Simulation summary

rev-vdW-DF2 run on ZrTeSe₄ (C2/m), (100) biaxial strain, ε = -3% finished: volume = 26 Å³/atom
RS-DDH run on Ta2SnO6 (C2/c), at 5 GPa finished: computed band gap = 3.3 eV
DFT (PBEsol) run on CaSrNI (P3̄m1) (remark: without LO-TO splitting) finished: top optical phonon = 437 cm-1
DFT (r2SCAN) run on Pb₃Hg₂SSe₄ (R3m) finished: hole mass (harmonic mean over directions) = 0.618 m_e
PET-OMat-S (machine-learned potential) run on InAu₂PdCo (P3m1), -1% axial strain in the [0001] direction finished: energy relative to the unstrained cell = 0.713 meV/atom, uniaxial stress, positive in tension = -1.313 GPa
r²SCANh run on Al2InGaSe2S2 (P1) (remark: doubtful: it includes the strain energy of another functional's geometry) finished: energy relative to the Cm order with 0% unlike pairs = -7.958 meV/atom
hybrid DFT (HSE06) run on CdSr2RhO5 (Immm), -2.25% biaxial strain in the (001) plane finished: computed band gap = 0.0 eV
hybrid DFT (HSE06) run on Al4CN2O (I-42m) finished: lattice constant a = 4.384 Å, lattice constant c = 8.953 Å, density = 3.164 g/cm³, mean distance to the nearest neighbour = 1.905 Å
DFT (r2SCAN) run on SrLa2TaO6 (R-3), on the lattice of SrLa2RuO6 finished: mean distance to the nearest neighbour = 2.136 Å, mean distance from the Ta site to its 6 nearest neighbours = 2.027 Å
DFT-LDA run on BaSrIn4O8 (P1) (remark: doubtful: it includes the strain energy of another functional's geometry) finished: energy of formation = -2.2 eV/atom
DFT (r2SCAN) run on KCsTeF₆ (P312) (remark: doubtful: two programs disagree under PBEsol) finished: hole mass (harmonic mean over directions) = 4.670 m_e
DFT (r2SCAN) run on Ni₃PtSe₆ (R3) finished: energy of formation = -0.3 eV/atom
r²SCAN+SOC run on ordered InP₀.₅Sb₀.₅ (P4̄m2) finished: volume = 24 Å³/atom
hybrid DFT (HSE06) run on Zn₂BePbTe₄ (P3m1) finished: computed smallest direct gap = 1.848 eV, median energy of the optical transitions = 4.889 eV
rev-vdW-DF2 run on Sn4GeS4Se6 (P3m1), +2.4% uniaxial strain along [0001] finished: computed band gap = 0.0 eV
DFT (PBEsol) run on Hg5Se4Te (R3m), -3% biaxial strain in the (0001) plane finished: energy relative to the unstrained cell = 13.94 meV/atom, mean in-plane stress, positive in tension = -2.451 GPa
TPSSh run on ordered Mg₀.₂₅Zn₀.₇₅S₀.₂₅Te₀.₇₅ (Amm2), +2% strain along [100], no Poisson relaxation finished: computed band gap = 1.3 eV
rSCAN run on cesium hexafluoroosmate(V) (CsOsF₆) (R3̄m) (remark: doubtful) finished: hole mass (harmonic mean over directions) = 8.096 m_e
DFT (r2SCAN) run on HfLaNO₂ (Pmma) finished: energy of formation = -3.1 eV/atom
hybrid DFT (HSE06) run on La2LiAuIn4 (Amm2) finished: density of states within about 0.2 eV of the Fermi level = 0.416 states/eV per atom
optB88-vdW run on MnF2 (P4/nbm) finished: largest spin moment on one atom = 4.583 μB; vs measured: MnF2 (P42/mnm): ordered moment 5.04 μB (for Mn, the spin part alone, by magnetic x-ray diffraction)
DFT (r2SCAN) run on Co3Ag6Sn2Bi (P3m1) finished: density = 9.885 g/cm³, mean distance to the nearest neighbour = 2.696 Å, lattice constant a = 4.524 Å, lattice constant c = 12.04 Å, mean distance from the Co site to its first shell of neighbours = 2.895 Å
SevenNet-0 (machine-learned potential) run on Al₃Co₂W (P4/mmm) (remark: doubtful: it relaxed to a cell whose proportions differ from the given one's by over 8%; without LO-TO splitting) finished: top optical phonon = 372 cm-1
DFT (r2SCAN) run on CoCrGe (P6̄2m) (remark: doubtful: it relaxed to a cell whose proportions differ from the given one's by over 8%) finished: volume = 13 Å³/atom; vs measured: CoCrGe (P63/mmc): volume 12.43 Å³/atom (300 K, diffraction)
DFT (r2SCAN) run on GeCSi₆ (Cmm2) finished: lattice constant a = 3.683 Å, lattice constant b = 9.042 Å, lattice constant c = 9.012 Å, density = 2.801 g/cm³, mean distance to the nearest neighbour = 2.139 Å
hybrid DFT (HSE06) run on RhNaS₂ (P3̄m1) finished: lowest optical phonon at the zone centre (negative if imaginary) = 124.3 cm⁻¹
SevenNet-0 (machine-learned potential) run on MnFe (C2/m) finished: volume = 11 Å³/atom
PET-OMat-S (machine-learned potential) run on ordered In₀.₇₅Ga₀.₂₅As₀.₅Sb₀.₅ (Amm2) (remark: without LO-TO splitting) finished: top optical phonon = 198 cm-1
EAM (force field) run on hcp magnesium metal (P6₃/mmc), (0001) biaxial strain, ε = +3% (remark: without LO-TO splitting) finished: top optical phonon = 325 cm-1; vs measured: unstrained Mg (hcp, P63/mmc): highest zone-centre phonon 7.23 THz, or 241 cm⁻¹ (290 K, Γ3+ mode, from force-constant fit to measured phonon data)
r²SCAN+D3(BJ) run on W4Te7S (Pm), +1.5% biaxial strain in the (001) plane, other dimensions held finished: mean distance to the nearest neighbour = 2.699 Å, shortest distance from W to its first shell of neighbours = 2.519 Å, longest distance from W to its first shell of neighbours = 2.952 Å
hybrid DFT (HSE06) run on ordered Al₀.₅In₂.₅Zr₂ (P4/mmm) finished: computed band gap = 0.0 eV
HSE06+D3 run on carbon disulphide (CS₂) (R3̄c) finished: volume = 30 Å³/atom